[PBEsol] TiCaSeO6 (P-31c): energy relative to the ordered P312 structure = -2.887 meV per atom
[r²SCAN] SnCo2V (Fm-3m): DOS near EF (about ±0.2 eV) = 0.648 states/eV per atom, average electron speed at the Fermi level = 2.006 10⁵ m/s, spin polarisation of the electronic states near the Fermi level = 99.98 %, largest local magnetic moment (spin contribution) = 1.191 Bohr magnetons, VRH Poisson's ratio = 0.344, longitudinal acoustic velocity (polycrystalline average) = 5.585 km/s
[r²SCAN] Ba2CuO2F (R-3m) (remark: doubtful): directionally averaged hole effective mass (harmonic mean) = 5.839 m_0
[HSE06+BSE] Zn2Cd2S3Se (Pmm2): median of the energy distribution of optical transitions = 5.316 eV
[PET-MAD-S 1.6 (machine-learned potential)] Au4ScCa3 (P4/mmm): average volume per atom = 22.5 Å^3/atom
[r²SCAN+SOC] L12 Pt3Mn, spins up-up-down-down (remark: doubtful): energy difference ΔE with respect to the FM-initialised solution = 25.66 meV per Mn atom
[PBEsol] magnesium germanium phosphide (MgGeP2) (Amm2): E_f = -0.17 eV atom⁻¹
[TPSSh] Hg4Pb2SSe5 (P3m1) (remark: doubtful): calculated band-gap energy = 0.52 eV
[r²SCAN] Pd2YP2 (P4/nmm): density ρ = 7.101 g/cc, mean nearest-neighbour (NN) spacing = 2.533 Å, length of lattice vector a = 4.260 Å, lattice parameter c = 9.374 Å, average distance from the Pd site to its first coordination shell = 2.422 Å
[SOGGA11] Ir2ZrSiGe (I4mm): DOS near EF (about ±0.4 eV) = 0.374 states/eV per atom
[r²SCAN] SrMg2O3 (Immm): conduction-band effective mass = 0.42 m_0
[AM05] palladium monogermanide (PdGe) (F-43m) (remark: doubtful: it includes the strain energy of another functional's geometry): energy per atom referenced to the Pnma structure = 562.4 meV per atom
[mBJ] Pb2Cd2S2SeTe (Amm2), on the lattice of Cd2Hg2S2SeTe: conduction-band effective mass = 0.39 m_0
[PBEsol] Zn2Cd2MgO5 (P1), Cm order: average volume per atom = 13.4 Å^3/atom
[PBEsol] Ga2Tl2Se3S (Fmm2): E_f = -0.55 eV atom⁻¹
[PBEsol] lead(II) sulfide (PbS) (R3m): average volume per atom = 30.6 Å^3/atom; vs measured: PbS (Fm-3m): volume 25.86 Å³/atom (120 K, diffraction)
[r²SCAN] HfZrTi2V2Ru2 (P-4m2): E_f = -0.39 eV atom⁻¹
[rev-vdW-DF2] tantala (Ta2O5) (P-1) (remark: doubtful): directionally averaged hole effective mass (harmonic mean) = 3.122 m_0
[r²SCAN] ZnCdSSe (R3m): average volume per atom = 24.0 Å^3/atom
[TPSS] MoK2F6 (P-3m1): largest local magnetic moment (spin contribution) = 1.651 Bohr magnetons
[MS-PBEl] Hf3ZrS5Te3 (P3m1) (remark: doubtful: it includes the strain energy of another functional's geometry): E_f = -1.27 eV atom⁻¹
[r²SCAN] WNb2Si3C6 (P3m1), +6.75% shear strain between [11-20] and [0001]: elastic strain energy = 9.061 meV per atom, σ_shear = 2.935 GPa
[r²SCAN] PbAg2BeSe4 (I-4): density ρ = 6.144 g/cc, mean nearest-neighbour (NN) spacing = 2.398 Å, length of lattice vector a = 5.997 Å, lattice parameter c = 11.24 Å, mean distance between the lead site and the 4 closest atoms = 2.689 Å
[LDA (VWN)] HgK2Cs2Sb2 (R-3m): calculated band-gap energy = 0.67 eV